DFT results

Within LAK, ordered Sc0.2Al0.8N (Immm) is found to have a mean atomic volume of 9.0 Å³ per atom. Ba2CdSn2O7 (I4/mmm) (at p = 10 GPa) was studied in PET-OMAD-S (machine-learned potential), where its mean atomic volume equals 13.8 Å³ per atom. Experiment gives CO2 (Pa-3) a volume of 14.82 Å³/atom (150 K, diffraction). Within r2SCAN+D4, CO2-III (Cmce) is found to have a mean atomic volume of 13.6 Å³ per atom. Within MACE-MPA-0 (machine-learned potential), Sr2FeZnO6 (Fm-3m) is found to have a mean atomic volume of 12.1 Å³ per atom. Within PET-OMat-S (machine-learned potential), NbWMo2Co12 (P-6m2) is found to have a mean atomic volume of 11.6 Å³ per atom. Rh2NiCuAl4 (Amm2) (at p = 5 GPa) was studied in SevenNet-l3i5 (machine-learned potential), where its mean atomic volume equals 12.8 Å³ per atom. Within DFT-PBEsol, ordered IrGe0.5Si0.5 (P4/nmm) is found to have a mean atomic volume of 14.3 Å³ per atom. VTi2Si3C6 (P3m1) (ε_[11-20] = +2%, uniaxial) was studied in DFT-PBEsol, where its mean atomic volume equals 11.4 Å³ per atom. AgCu2In5 (Cm) ((001) in-plane biaxial strain of -0.8%) was studied in DFT (r2SCAN), where its mean atomic volume equals 20.6 Å³ per atom. Within rev-vdW-DF2, HfPt2SSe5 (P3m1) is found to have a mean atomic volume of 21.9 Å³ per atom. In experiments on unstrained SiO2 (P6222), the volume is 13.23 Å³/atom (diffraction). silica (P6_222) (ε_[0001] = -1.2%, uniaxial) was studied in Vashishta (force field), where its mean atomic volume equals 13.3 Å³ per atom. Ga6AlAsSb6 (R3m) ((0001) in-plane biaxial strain of +2%) was studied in DFT (r2SCAN), where its mean atomic volume equals 29.0 Å³ per atom. Within MACE-MPA-0 (machine-learned potential), Ni6ZnSn (P-6m2) is found to have a mean atomic volume of 12.2 Å³ per atom. Within DFT-PBEsol, Nb4W2RhCu (R-3m) is found to have a mean atomic volume of 15.9 Å³ per atom. BeHgCuTe3 (Imm2) was studied in DFT-PBEsol, where its mean atomic volume equals 26.4 Å³ per atom. CH3N3O2Se (P-1) (at 4 GPa) was studied in r2SCAN+D3(BJ), where its mean atomic volume equals 10.0 Å³ per atom. In experiments on HgSe (F-43m), the volume is 28.07 Å³/atom (diffraction). Within OFR2, wurtzite mercury selenide (P6_3mc) is found to have a mean atomic volume of 29.2 Å³ per atom. Mg3Al2P4 (C2/c) (at 6 GPa) was studied in DFT (r2SCAN), where its mean atomic volume equals 18.1 Å³ per atom. ordered Ba0.5Sr0.5PtSn3 (Amm2) was studied in DFT-PBEsol, where its mean atomic volume equals 26.1 Å³ per atom. BaHfPb2O6 (F-43m) was studied in GAM, where its mean atomic volume equals 15.5 Å³ per atom. Within rigid-ion Morse (force field), BaSr2Ti3O9 (P4/mmm) is found to have a mean atomic volume of 12.3 Å³ per atom. Ti3Si5C8 (P3m1) ((11-20) in-plane biaxial strain of -2%) was studied in hybrid DFT (HSE06), where its mean atomic volume equals 11.0 Å³ per atom. Within PET-MAD-S 1.6 (machine-learned potential), MgIn2HfO6 (R-3) (ε_[1-100] = -1%, uniaxial) is found to have a mean atomic volume of 12.4 Å³ per atom. BaCa2GaO4F (I4/mcm) ((001) in-plane biaxial strain of -2%) was studied in DFT (r2SCAN), where its mean atomic volume equals 13.3 Å³ per atom.